Computed values

At the WC level, Ca3HfTiO7 (space group I4mm) (at 16 GPa) shows a theoretical band gap of 1.90 eV. According to evGW0@r2SCAN, hexagonal Al₂TeSe (space group P6₃mc, no. 186) has a theoretical Eg^dir of 2.816 eV. According to HSE06, orthorhombic SrNiF₄ (space group Cmcm, no. 63) has a theoretical band gap of 5.43 eV. According to HSE06, orthorhombic ZrTi₅Ga₂O₂ (space group Amm2, no. 38) has a volume per atom of 13.9 Å^3/atom. According to TPSS, B2 TiRu (under uniaxial strain of -1% in the [111] direction) has a volume per atom of 14.3 Å^3/atom. In the lab, unstrained TiRu (Pm-3m) shows a volume of 14.47 Å³/atom (diffraction). At the vdW-DF2 level, ScNb4Fe5 (space group P4/mmm) (+2.4% uniaxial strain along [100]) shows a magnetic moment per atom of 0.29 μ_B/atom. At the r²SCAN level, Mg4La2PtAg (space group Amm2) shows a formation enthalpy of -0.49 eV/atom. According to GGA-PBEsol, tetragonal Gd₃S₂F₄ (space group I4/mmm, no. 139) (under uniaxial strain of +3% in the [001] direction) has a magnetic moment per atom of 2.27 μ_B/atom. According to rev-vdW-DF2, orthorhombic Mo₂Co₅Ir (space group Amm2, no. 38) has a magnetic moment per atom of 0.19 μ_B/atom. At the AM05 level, Y2C electride (space group R-3m) shows a volume per atom of 22.4 Å^3/atom. Experimentally, it has a volume of 22.71 Å³/atom (diffraction). According to r²SCAN, trigonal GeIrF₆ (space group P3̄, no. 147) has a magnetic moment per atom of 0.04 μ_B/atom. According to HSE06, rhombohedral Hf₃In₂ (space group R3̄m, no. 166) has a theoretical band gap of 0.00 eV. According to GGA-PBEsol, orthorhombic lanthanum diarsenide (space group Cmmm, no. 65) has a DOS near EF (about ±0.2 eV) of 0.350 states/eV per atom. At the SCAN level, orthorhombic Ti₂WMoS₈ (space group Pmm2, no. 25) shows a reflectance R at λ = 589 nm of 32.38 %, a n(589 nm) of 3.480, a n(193 nm) of 1.590 and an extinction coefficient at 193 nm of 2.158. At the LDA level, trigonal Al₃B₅P₅As₃ (space group P3m1, no. 156) shows a volume per atom of 15.1 Å^3/atom. At the HSE06 level, orthorhombic CaHfSe₃ (space group Amm2, no. 38) shows a volume per atom of 28.4 Å^3/atom. According to AM05, tetragonal K₅PtAgO₂ (space group P4/mmm, no. 123) has a K0 of 25 GPa. According to HSE12s, monoclinic Fe₇Ni (space group P2/m, no. 10) has a DOS near EF (about ±0.2 eV) of 0.369 states/eV per atom, a spin polarisation in the vicinity of the Fermi level of -42.53 % and a largest local spin magnetic moment μ_spin of 3.074 μ_B. At the GGA-PBEsol level, rhombohedral In₂Al₅As₄P₃ (space group R3m, no. 160) shows a theoretical band gap of 0.70 eV. According to r2SCAN+D3(BJ), triclinic C₄H₁₀Br₂CuN₁₀ (space group P1̄, no. 2) (under 2 GPa) (remark: doubtful) has an electron effective mass m* of 5.23 m₀. At the r²SCAN level, Ba2YFe3O8 (space group P4/mmm) (-2.25% biaxial strain in the (100) plane, other dimensions held) shows a magnetic moment per atom of 1.01 μ_B/atom. At the GGA-PBEsol level, Sn3AsO4F3 (space group R3) shows a volume per atom of 17.8 Å^3/atom. At the GGA-PBEsol level, tetragonal Fe₅Co₂Pt₂Ni (space group P4mm, no. 99) (+1.2% (100) biaxial strain) shows a magnetic moment per atom of 1.85 μ_B/atom. According to r²SCAN, LaTlSeTe (space group R3m) has an electron effective mass m* of 1.13 m₀.